DFT results

## Sr$_2$TiBiO$_6$ [Fm$\bar{3}$m, cubic]
RPBE results
density of states within about 0.2 eV of the Fermi level: 0.198 states/eV per atom

## Al$_7$Te$_{10}$ [R32, rhombohedral], under biaxial strain of +1% in the (10$\bar{1}$0) plane
PET-OMat-S (machine-learned potential) results
volume: 35 Å³/atom

## Sr$_3$Ni$_6$P$_2$Sb$_4$ [Immm, orthorhombic]
PBE results
largest spin moment on one atom: 0.000 μB

## In$_3$Al$_2$N$_2$Sb$_3$ [Imm2, orthorhombic]
PBE results
density: 5.424 g/cm³
mean distance to the nearest neighbour: 2.376 Å
lattice constant a: 3.401 Å
lattice constant b: 4.399 Å
lattice constant c: 32.40 Å
mean distance from the N site to its 4 nearest neighbours: 2.191 Å

## Pt$_4$Se$_5$Te$_3$ [P3m1, trigonal], uniaxial strain ε = +3% along [1$\bar{1}$00]
r2SCAN results
density of states within about 0.4 eV of the Fermi level: 0.291 states/eV per atom

## GaAlAs$_2$ [P3m1, trigonal], under biaxial strain of +4.5% in the (0001) plane
PBEsol results
strain normal to the (0001) plane: -1.846 %

## Hf$_2$ZrTiN$_4$ [Cm, monoclinic], under biaxial strain of -1.6% in the (001) plane
PBE results
volume: 11 Å³/atom

## WMo2 [P-3m1], +1.5% uniaxial strain along [0001]
PBEsol results
remark: without LO-TO splitting
top optical phonon: 242 cm-1

## MgCdSSe [P3m1, trigonal], under biaxial strain of -1.2% in the (10$\bar{1}$0) plane
PBE results
energy relative to the unstrained cell: 1.871 meV/atom
mean in-plane stress, positive in tension: -0.867 GPa

## Sn2Ge3SiN8 [C2], +2.4% biaxial strain in the (001) plane
PBE results
longest distance from Si to its first shell of neighbours: 1.791 Å
strain normal to the (001) plane: -1.512 %

## Na4TeO5 [P-1], -3.6% biaxial strain in the (100) plane, other dimensions held
PBE0@PBE results
calculated band gap: 4.6 eV

## SbGaSe$_2$Te, nanosheet, in-plane strain: +0.5%, biaxial
PBEsol results
remark: doubtful
ionization energy: 4.5 eV

## MgS [F$\bar{4}$3m, cubic]
PBE results
volume: 23 Å³/atom
experimental value: MgS (Fm-3m): volume = 17.61 Å³/atom (diffraction)

## YGe2SbTe5 [P3m1], +1.6% uniaxial strain along [0001]
rev-vdW-DF2 results
mean transverse strain: -0.400 %

## NbTi$_3$Si$_2$Ge$_2$ [Pmm2, orthorhombic]
r2SCAN results
volume: 16 Å³/atom

## ReMoTe$_4$, nanosheet
PBEsol results
mean distance to the nearest neighbour: 2.677 Å
height between the outermost atoms: 4.021 Å
lattice constant a: 3.351 Å
lattice constant b: 6.160 Å
mean distance from the Te site to its 3 nearest neighbours: 2.718 Å

## In$_2$BSb$_3$ [Imm2, orthorhombic], uniaxial strain ε = +1.2% along [001]
PBE results
density of states within about 0.2 eV of the Fermi level: 0.069 states/eV per atom

## SnCO$_4$ [Cc, monoclinic]
PBEsol results
mean electron mass: 0.55 m_e

## Nb5TiN6 [P-3m1]
SevenNet-l3i5 (machine-learned potential) results
energy of formation: -1.1 eV/atom

## FeSi [P6$_3$/mmc, hexagonal], initially NiAs-type
SevenNet-l3i5 (machine-learned potential) results
bulk modulus: 225 GPa
experimental value: FeSi (P213): bulk modulus = 168.9 GPa (ultrasonic interferometry with synchrotron X-rays)

## BaSrO2 [R-3m], -3.6% biaxial strain in the (11-20) plane
rigid-ion Morse (force field) results
energy relative to the unstrained cell: 19.36 meV/atom
mean in-plane stress, positive in tension: -4.838 GPa

## Cs$_2$ClBr [C2/m, monoclinic], under biaxial strain of +1.6% in the (001) plane
PBE results
longest distance from Br to its first shell of neighbours: 3.712 Å
strain normal to the (001) plane: -1.263 %

## MnMoN$_2$ [P6$_3$/mmc, hexagonal]
LDA results
net moment: 0.5 μB/atom

## Ta$_3$Ti$_3$C$_4$ [P3m1, trigonal]
LDA results
net moment: 0.0 μB/atom

## CuSn$_2$SbCl$_8$ [P4mm, tetragonal]
LDA results
volume: 25 Å³/atom

## KBaFe$_4$As$_4$ [C2/m, monoclinic], under biaxial strain of +2.25% in the (100) plane, other dimensions fixed
PBEsol results
net moment: 0.1 μB/atom

## HAuO2 [Pmn21], at 10 GPa
PBE results
density of states within about 0.2 eV of the Fermi level: 0.397 states/eV per atom

## B1 HfN, under 6 GPa pressure
MACE-MPA-0 (machine-learned potential) results
volume: 11 Å³/atom
experimental value: HfN (Fm-3m) at ambient pressure: volume = 11.53 Å³/atom (diffraction)

## SnGe$_2$O$_6$ [C2/c, monoclinic]
PBEsol results
shortest distance from Sn to its first shell of neighbours: 1.990 Å
longest distance from Sn to its first shell of neighbours: 2.142 Å

## BaSrZrSnO$_6$ [F$\bar{4}$3m, cubic], under biaxial strain of +2.4% in the (001) plane
PBEsol results
calculated band gap: 3.9 eV

## InVP₂I₂ [P6̄m2]
PBE+D3(BJ) results
volume: 25 Å³/atom

## Sn2MgSe3 [P4/nmm]
revTPSS results
calculated band gap: 0.2 eV